ordered In<sub>0.5</sub>Ga<sub>0.5</sub>AlSe<sub>3</sub> (R3) was studied in MACE-MPA-0 (machine-learned potential), where its stiffness matrix element C44 equals 13.54 GPa, its ν<sub>H</sub> equals 0.366, its speed of sound (longitudinal, polycrystalline) equals 3.971 km/s, its v<sub>t</sub> (polycrystal) equals 1.825 km/s and its elastic Debye temperature θ<sub>D</sub> equals 216.5 K.
Y<sub>4</sub>Se<sub>3</sub> (R-3m) was studied in PET-OMAD-S (machine-learned potential), where its stiffness matrix element C44 equals 47.91 GPa, its ν<sub>H</sub> equals 0.298, its speed of sound (longitudinal, polycrystalline) equals 4.491 km/s, its v<sub>t</sub> (polycrystal) equals 2.408 km/s and its elastic Debye temperature θ<sub>D</sub> equals 274.4 K.
InAu<sub>2</sub>Sb<sub>3</sub> (P3m1) was studied in PET-OMAD-S (machine-learned potential), where its stiffness matrix element C44 equals 2.40 GPa.
Within GFN1-xTB (tight binding), ordered InP<sub>0.75</sub>As<sub>0.25</sub> (I-42m) is found to have a stiffness matrix element C44 of 28.58 GPa, a ν<sub>H</sub> of 0.344, a Vickers hardness predicted by an empirical model of 3.332 GPa, a speed of sound (longitudinal, polycrystalline) of 4.383 km/s, a v<sub>t</sub> (polycrystal) of 2.136 km/s and an elastic Debye temperature θ<sub>D</sub> of 238.4 K.
Within DFT-PBEsol, Ga2NP (P3m1) (on the lattice of Al2NP) is found to have a stiffness matrix element C44 of 50.56 GPa.
Within vdW-DF-C09, PtSeS (P-3m1) is found to have a stiffness matrix element C44 of 43.48 GPa and a ν<sub>H</sub> of 0.232.
Within MACE-MPA-0 (machine-learned potential), ordered Ta<sub>0.625</sub>Nb<sub>0.375</sub>C (R-3m) is found to have a stiffness matrix element C44 of 232.0 GPa.
Within MACE-MPA-0 (machine-learned potential), MnFePt6 (P4/mmm) is found to have a stiffness matrix element C44 of 110.2 GPa.
HgZnSTe (R3m) was studied in Stillinger-Weber (force field), where its stiffness matrix element C44 equals 21.65 GPa.
Within SevenNet-l3i5 (machine-learned potential), rhombohedral KBiF4 (R-3m, no. 166) is found to have a stiffness matrix element C44 of 19.74 GPa, a ν<sub>H</sub> of 0.288, a speed of sound (longitudinal, polycrystalline) of 3.700 km/s, a v<sub>t</sub> (polycrystal) of 2.019 km/s and an elastic Debye temperature θ<sub>D</sub> of 257.2 K.
Within DFT-PBE, B2 ScAl (Pm-3m) is found to have a stiffness matrix element C44 of 88.20 GPa, a Drude ħω_p (rms average over x, y and z) of 3.507 eV, a product of resistivity and electron mean free path, averaged over directions of 19.91 10⁻¹⁶ Ω m² and a ν<sub>H</sub> of 0.273.
Within DFT-PBEsol, CuAu-type In<sub>0.5</sub>Ga<sub>0.5</sub>As (remark: doubtful) is found to have a stiffness matrix element C44 of 41.75 GPa, a ν<sub>H</sub> of 0.289, a Vickers hardness predicted by an empirical model of 4.560 GPa, a speed of sound (longitudinal, polycrystalline) of 4.309 km/s, a v<sub>t</sub> (polycrystal) of 2.348 km/s and an elastic Debye temperature θ<sub>D</sub> of 265.5 K.
Within MACE-MPA-0 (machine-learned potential), V<sub>5</sub>NbC<sub>3</sub>N<sub>3</sub> (P3m1) is found to have a stiffness matrix element C44 of 94.45 GPa.
Within DFT-r2SCAN, rock-salt TaC is found to have a stiffness matrix element C44 of 188.8 GPa, a ν<sub>H</sub> of 0.227, a speed of sound (longitudinal, polycrystalline) of 6.690 km/s, a v<sub>t</sub> (polycrystal) of 3.977 km/s and an elastic Debye temperature θ<sub>D</sub> of 586.9 K. In experiments on TaC (Fm-3m), the C44 is 190 GPa (B1, single crystal, neutron data), the Poisson's ratio is 0.24 (experiment of Brown et al. 1966) and the Debye temperature is 616 K (calorimetric, per gram-atom of alloy, low-temperature heat capacity).
cubic NbC was studied in DFT-r2SCAN, where its stiffness matrix element C44 equals 184.1 GPa, its ν<sub>H</sub> equals 0.218, its speed of sound (longitudinal, polycrystalline) equals 8.811 km/s, its v<sub>t</sub> (polycrystal) equals 5.289 km/s and its elastic Debye temperature θ<sub>D</sub> equals 777.5 K. When it is measured, the C44 is 150 GPa (rock salt, single crystal), the Poisson's ratio is 0.229 and the Debye temperature is 637 K (NaCl type, 298 K, diffraction, X-ray Debye-Waller factors).
Within DFT-PBEsol, GdYN<sub>2</sub> (P-6m2) is found to have a stiffness matrix element C44 of 91.81 GPa and a highest spin magnetic moment among all atomic sites of 6.785 μB.
Within PET-MAD-S 1.6 (machine-learned potential), In<sub>2</sub>Ga<sub>3</sub>AlSb<sub>6</sub> (P3m1) is found to have a stiffness matrix element C44 of 20.57 GPa, a ν<sub>H</sub> of 0.267, a Vickers hardness predicted by an empirical model of 3.858 GPa, a speed of sound (longitudinal, polycrystalline) of 3.880 km/s, a v<sub>t</sub> (polycrystal) of 2.187 km/s and an elastic Debye temperature θ<sub>D</sub> of 230.6 K.
tetragonal Sc2TiAlO6 (P4/mmm, no. 123) was studied in SevenNet-l3i5 (machine-learned potential), where its stiffness matrix element C44 equals 69.67 GPa, its ν<sub>H</sub> equals 0.314, its speed of sound (longitudinal, polycrystalline) equals 8.589 km/s, its v<sub>t</sub> (polycrystal) equals 4.473 km/s and its elastic Debye temperature θ<sub>D</sub> equals 678.9 K.
wurtzite GaN (P63mc) was studied in GFN1-xTB (tight binding), where its stiffness matrix element C44 equals 42.46 GPa, its ν<sub>H</sub> equals 0.269, its Vickers hardness predicted by an empirical model equals 7.979 GPa, its speed of sound (longitudinal, polycrystalline) equals 5.582 km/s, its v<sub>t</sub> (polycrystal) equals 3.139 km/s and its elastic Debye temperature θ<sub>D</sub> equals 442.7 K. Measurements on it find a C44 of 105 GPa (298 K), a Poisson's ratio of 0.255 (isotropic average of measured elastic constants), a Knoop hardness of 10.8 GPa (wurtzite, 300 K), a longitudinal speed of sound of 8 km/s (wurtzite), a transverse speed of sound of 4.44 km/s (from the single-crystal elastic constants) and a Debye temperature of 636 K (wurtzite, 0 K, from elastic constants, derived from measured elastic constants).
Within MACE-MPA-0 (machine-learned potential), hexagonal ZnSe is found to have a stiffness matrix element C44 of 22.21 GPa.
Within PET-OMAD-S+D3(BJ) (machine-learned potential), wurtzite InSb is found to have a stiffness matrix element C44 of 15.71 GPa, a ν<sub>H</sub> of 0.312, a Vickers hardness predicted by an empirical model of 2.730 GPa, a speed of sound (longitudinal, polycrystalline) of 3.352 km/s, a v<sub>t</sub> (polycrystal) of 1.752 km/s and an elastic Debye temperature θ<sub>D</sub> of 181.3 K. In the lab, InSb (F-43m) shows a Poisson's ratio of 0.298 (isotropic average of measured elastic constants), a longitudinal speed of sound of 3.4 km/s, a transverse speed of sound of 1.91 km/s (293 K) and a Debye temperature of 205 K. In the lab, InSb (sphalerite, F-43m) shows a Vickers hardness of 220 kgf/mm², or 2.16 GPa (square pyramid, H50).
Within GFN1-xTB (tight binding), Al2PAs (R3m) is found to have a stiffness matrix element C44 of 29.35 GPa, a ν<sub>H</sub> of 0.290, a Vickers hardness predicted by an empirical model of 5.069 GPa, a speed of sound (longitudinal, polycrystalline) of 6.055 km/s, a v<sub>t</sub> (polycrystal) of 3.294 km/s and an elastic Debye temperature θ<sub>D</sub> of 393.7 K.
Cr3Fe3Sn2 (P-6m2) was studied in MACE-MPA-0 (machine-learned potential), where its stiffness matrix element C44 equals 39.64 GPa, its ν<sub>H</sub> equals 0.292, its speed of sound (longitudinal, polycrystalline) equals 4.660 km/s, its v<sub>t</sub> (polycrystal) equals 2.526 km/s and its elastic Debye temperature θ<sub>D</sub> equals 347.2 K.
SrCdF4 (P4/nmm) was studied in PET-MAD-S 1.6 (machine-learned potential), where its stiffness matrix element C44 equals 15.73 GPa, its ν<sub>H</sub> equals 0.370, its speed of sound (longitudinal, polycrystalline) equals 4.855 km/s, its v<sub>t</sub> (polycrystal) equals 2.208 km/s and its elastic Debye temperature θ<sub>D</sub> equals 304.0 K.